Simulation summary

Within vdW-DF-cx, Sc2AlP3 [P-6m2, No. 187] is found to have a near-Fermi-level density of states (DOS, window half-width ≈ 0.2 eV) of 0.184 states/eV per atom.
Within r²SCAN, Au3CuSn4 [P2/m, No. 10] (uniaxial strain ε = -1% along [001]) is found to have a near-Fermi-level density of states (DOS, window half-width ≈ 0.2 eV) of 0.316 states/eV per atom, an E_strain of 0.391 meV/atom and a uniaxial stress (tension positive) of -0.615 GPa.
PtCu5 [C2/m] (+0.5% uniaxial strain along [001]) was studied in LDA, where its near-Fermi-level density of states (DOS, window half-width ≈ 0.2 eV) equals 0.316 states/eV per atom.
InGaTe2 [R-3m] was studied in PBEsol, where its near-Fermi-level density of states (DOS, window half-width ≈ 0.2 eV) equals 0.424 states/eV per atom and its mean carrier speed at the Fermi energy equals 9.371 10⁵ m/s.
An isolated sheet of niobium(IV) sulfide (NbS2) was studied in r²SCAN, where its near-Fermi-level density of states (DOS, window half-width ≈ 0.2 eV) equals 0.567 states/eV per atom.
Within PBE, AlW [P3m1, No. 156] is found to have a near-Fermi-level density of states (DOS, window half-width ≈ 0.2 eV) of 0.648 states/eV per atom.
Within PBE, CdZrO2Se [P4/mmm, No. 123] is found to have a near-Fermi-level density of states (DOS, window half-width ≈ 0.2 eV) of 0.224 states/eV per atom.
beta-CoGa was studied in WC, where its near-Fermi-level density of states (DOS, window half-width ≈ 0.2 eV) equals 0.717 states/eV per atom and its mean carrier speed at the Fermi energy equals 2.615 10⁵ m/s.
Hf2Cr3N5 [I4/mmm, No. 139] was studied in PBE (remark: not the ground state), where its near-Fermi-level density of states (DOS, window half-width ≈ 0.2 eV) equals 0.470 states/eV per atom, its degree of spin polarisation around E_F equals 33.09 % and its largest local spin magnetic moment μ_spin equals 2.551 Bohr magnetons.
Mn2Fe3Co3 [Pmm2, No. 25] (+3.6% strain along [100], no Poisson relaxation) was studied in r²SCAN, where its near-Fermi-level density of states (DOS, window half-width ≈ 0.2 eV) equals 0.936 states/eV per atom, its degree of spin polarisation around E_F equals -53.51 % and its largest local spin magnetic moment μ_spin equals 3.042 Bohr magnetons.
TaWN2 [Pmm2, No. 25] (+3% (010) biaxial strain) was studied in PBE, where its near-Fermi-level density of states (DOS, window half-width ≈ 0.2 eV) equals 0.445 states/eV per atom, its mean carrier speed at the Fermi energy equals 4.746 10⁵ m/s, its E_strain equals 42.78 meV/atom and its mean biaxial stress (tension positive) equals 20.53 GPa.
Within LDA, CoNi3Sn4 [R3] is found to have a near-Fermi-level density of states (DOS, window half-width ≈ 0.2 eV) of 0.632 states/eV per atom.
Within BLYP, Sr2BiTaO6 [P4/mmm, No. 123] is found to have a near-Fermi-level density of states (DOS, window half-width ≈ 0.2 eV) of 0.084 states/eV per atom.
Within PW91, tantalum(IV) carbide (TaC) [P6_3/mmc, No. 194] is found to have a near-Fermi-level density of states (DOS, window half-width ≈ 0.2 eV) of 0.439 states/eV per atom.
BiSe3 [P4/mmm, No. 123] was studied in PBE+D3(BJ) (remark: doubtful), where its near-Fermi-level density of states (DOS, window half-width ≈ 0.2 eV) equals 0.637 states/eV per atom and its mean carrier speed at the Fermi energy equals 8.938 10⁵ m/s.
HfMoSeTe3 [P3m1, No. 156] was studied in PBE, where its near-Fermi-level density of states (DOS, window half-width ≈ 0.2 eV) equals 0.294 states/eV per atom.
SnGe [Pmna] (-0.5% biaxial strain in the (001) plane) was studied in r²SCAN, where its near-Fermi-level density of states (DOS, window half-width ≈ 0.2 eV) equals 0.070 states/eV per atom, its E_strain equals 0.524 meV/atom and its mean biaxial stress (tension positive) equals -0.466 GPa.
Rh [Fm-3m] was studied in PBEsol, where its near-Fermi-level density of states (DOS, window half-width ≈ 0.2 eV) equals 1.272 states/eV per atom, its mean carrier speed at the Fermi energy equals 6.198 10⁵ m/s, its VRH shear modulus G equals 175.0 GPa, its polycrystalline Young's modulus (Hill) equals 438.9 GPa, its C11 equals 471.1 GPa and its C12 equals 209.9 GPa. Experiment gives it a shear modulus of 147 GPa (fcc, 298 K, annealed), a Young's modulus of 386 GPa (293 K, 99% purity), a C11 of 412.6 GPa (single crystal, 300 K) and a C12 of 194 GPa (fcc, 300 K).
Within r²SCAN, ZrTiN2 [R-3m, No. 166] is found to have a near-Fermi-level density of states (DOS, window half-width ≈ 0.2 eV) of 0.380 states/eV per atom and a mean carrier speed at the Fermi energy of 6.915 10⁵ m/s.
Within revPBE, Si2CGe [P3m1] is found to have a near-Fermi-level density of states (DOS, window half-width ≈ 0.2 eV) of 0.204 states/eV per atom.
Within PBE, CaPd5 [P6/mmm, No. 191] (sheared by +1.5% between the [11-20] and [0001] axes) is found to have a near-Fermi-level density of states (DOS, window half-width ≈ 0.2 eV) of 0.849 states/eV per atom.
Within PBEsol, Ni6BSi2 [P-62m, No. 189] (+0.8% (10-10) biaxial strain) is found to have a near-Fermi-level density of states (DOS, window half-width ≈ 0.2 eV) of 0.443 states/eV per atom, an E_strain of 1.072 meV/atom and a mean biaxial stress (tension positive) of 2.366 GPa.
TaNbCo4 [F-43m, No. 216] (uniaxial strain ε = +2% along [001]) was studied in SCAN, where its near-Fermi-level density of states (DOS, window half-width ≈ 0.2 eV) equals 0.756 states/eV per atom, its degree of spin polarisation around E_F equals 28.07 % and its largest local spin magnetic moment μ_spin equals 1.375 Bohr magnetons.
PbSnCdSe3 [I4mm] (at 8 GPa) was studied in r²SCAN, where its near-Fermi-level density of states (DOS, window half-width ≈ 0.2 eV) equals 0.074 states/eV per atom.